Simulation summary

At the PBE+D3(BJ) level, an atomically thin sheet of alpha-platinum dioxide (P-3m1) (2-layer stack) shows a cleavage energy of 0.51 J/m^2.
According to HSE06, a neutral Li vacancy in Li2SbNbO6 (R-3) (40-atom simulation cell) has a calculated widest gap in the density of states around EF of 3.866 eV, a calculated energy gap between occupied and unoccupied states of 0.000 eV, a net spin magnetization integrated over the cell of 1 μB and a largest single-site spin moment (m_max) of 0.178 μB.
According to PBE+D3(BJ), NbSnS4 (C2/m) has a lattice parameter a of 23.18 Å, a unit-cell edge length b of 3.507 Å, a unit-cell parameter c of 6.442 Å, a density of 4.475 g/cm³, a ⟨dNN⟩ of 2.486 Å and a β (conventional cell) of 105.6 degrees.
According to r2SCAN+SOC, a (010)-oriented surface of TlAlPAs (Pm) (18.7 Å thick film) (remark: doubtful: it includes the strain energy of another functional's geometry) has an E_surf of 0.52 J/m^2.
At the PBEsol+D3(BJ) level, a substitutional N impurity at the O site (site 1 of 4) in ordered Cd0.25Zn0.75O (P3m1) (doped with 6.25% nitrogen) (remark: doubtful) shows a net spin magnetization integrated over the cell of 0.165 μB and a largest single-site spin moment (m_max) of 0.076 μB.
At the PBEsol level, SnGeSi2O8 (Pm) shows a reciprocal of the direction-averaged inverse hole effective mass of 1.368 m_e and an E_mix (ref. GeSiO4 and SnSiO4, both Pmn21) of 14.87 meV/atom.
According to optB88-vdW, a (111)-oriented surface of Cu3Au-type TaIr3 (9.1 Å thick film) (remark: doubtful: it includes the strain energy of another functional's geometry) has an E_surf of 3.11 J/m^2.
According to MACE-MPA-0 (machine-learned potential), Sc3In2GaN6 (R3) has a mean atomic volume of 14.4 Å³/atom.
At the revPBE level, a substitutional Zn impurity at the B site in calcite lutetium borate (R-3c) (doped with 25% zinc) shows a calculated widest gap in the density of states around EF of 3.675 eV and a calculated energy gap between occupied and unoccupied states of 0.000 eV.
At the PBEsol level, a slab model of the (100) surface of Ta3B2 (roughly 9 Å in thickness, outermost Ta sites occupied by Nb) shows a work function φ of 4.01 eV.
According to LDA, a (110) film of In (about 13 Å thick, with Ta for the outermost In) has a calculated energy gap of 0.00 eV.
According to revPBE+D3(BJ), Ca16SCl31 (R3m) has a largest single-site spin moment (m_max) of 0.444 μB.
At the PBE level, Ag substituting for Pd in FePd (R-3m) (25% Ag) shows a lattice parameter a of 2.726 Å, a unit-cell parameter c of 13.21 Å, an average distance from the impurity site to the 12 nearest atoms of 2.716 Å and a relative change in volume per atom of 1.802 %.
According to HSE06, a neutral Se-on-Te antisite (site 2 of 2) in Mo2SSeTe2 (P3m1) (24-atom cell) has a calculated widest gap in the density of states around EF of 0.911 eV and a calculated energy gap between occupied and unoccupied states of 0.911 eV.
At the r2SCAN level, a substitutional O impurity at the N site in Ti2CN (R-3m) (doped with 14.3% oxygen) shows a density of states within about 0.4 eV of the Fermi energy of 0.323 states/eV per atom.
At the PBE level, AuCu3Sn4 (P2/m) shows a lattice parameter a of 5.218 Å, a unit-cell edge length b of 4.269 Å and a unit-cell parameter c of 7.359 Å.
According to vdW-DF-cx, a substitutional Sc impurity at the Ca site in CaCH2O3Cl (C2/m) (1 of 4 replaced) (remark: doubtful: it includes the strain energy of another functional's geometry) has a substitution energy E_sub of 0.78 eV.
According to LDA, ScLa2AlO6 (R-3) has a formation energy of -3.85 eV per atom.
At the PBEsol level, a substitutional O impurity at the N site (next to 2 Al and 2 Ga) in AlGa2N3 (Cmc21) (doped with 5.56% oxygen) shows a calculated widest gap in the density of states around EF of 2.335 eV and a calculated energy gap between occupied and unoccupied states of 0.000 eV. In the lab, AlGa2N3 (alloy, P63mc) shows a band gap of 4.09 eV (film, photoluminescence peak).
According to LDA, an atomically thin sheet of ordered HfTe1.5S1.5 (Pm) (2-layer stack) has a density of states within about 0.2 eV of the Fermi energy of 0.195 states/eV per atom.
At the PBEsol level, PtNiAl2 (I4/mmm) shows a frequency of the lowest Γ-point optical mode (negative values denote imaginary frequencies) of 83.80 cm⁻¹.
At the HSEsol level, F substituting for O (site 2 of 3) in Ta2O5 (Pmmn) (10% F) shows a calculated widest gap in the density of states around EF of 2.389 eV and a calculated energy gap between occupied and unoccupied states of 0.000 eV. When undoped Ta2O5 (phase not stated) is measured, the band gap is 4.0 eV.
According to PBE0@PBE, an atomically thin sheet of CdI2-type tin diselenide (2-layer stack) has a calculated energy gap of 1.93 eV. In the lab, bulk SnSe2 (trigonal, P-3m1) shows a band gap of 0.97 eV (indirect).
According to PET-MAD-S 1.6 (machine-learned potential), a (10-10)-oriented surface of 2H-silicon carbide (H-capped slab of thickness 5.4 Å) has a γ (relative to bulk and molecular H2) of 0.093 J/m^2.
According to r2SCAN, substitutional Pb in molybdenum (Im-3m) (1 of 32 replaced) has a lattice parameter a of 3.168 Å, an average distance from the impurity site to the 8 nearest atoms of 2.838 Å and a relative change in volume per atom of 1.299 %.
According to HSE06@PBE, Zn3SSeTe (Cm) has a calculated minimum direct band gap of 1.833 eV.
According to r2SCAN, Y4AsPS3 (P-6m2) has a calculated energy gap of 0.00 eV.
At the PBE+D3(BJ) level, an atomically thin sheet of Ge2CO2 (I-4m2) (layer count 1) shows a formation energy of -0.65 eV per atom.
At the LAK level, ordered InAs0.6Sb0.4 (Cm) (remark: doubtful: it includes the strain energy of another functional's geometry) shows a formation energy of -0.36 eV per atom.
According to r2SCAN, the (11-20) surface of NiAuSn2 (P-3m1) (6.3 Å film) (remark: doubtful: it includes the strain energy of another functional's geometry) has an E_surf of 0.97 J/m^2.
At the PET-OMAD-S (machine-learned potential) level, a (100)-oriented surface of LaCo2GeSi (I4mm) (4.0 Å thick film) shows an E_surf of 1.57 J/m^2.
According to r2SCAN, thortveitite-type magnesium pyroarsenate has a lattice parameter a of 6.530 Å, a unit-cell edge length b of 8.537 Å, a unit-cell parameter c of 4.783 Å, a density of 3.971 g/cm³, a ⟨dNN⟩ of 1.752 Å and a β (conventional cell) of 103.2 degrees. Measurements on Mg2As2O7 (C2/m) find a = 6.567, b = 8.524, c = 4.739 Å (X-ray diffraction, on the paper's own axes) and a density of 4.004 g/cm³ (thortveitite type, X-ray density).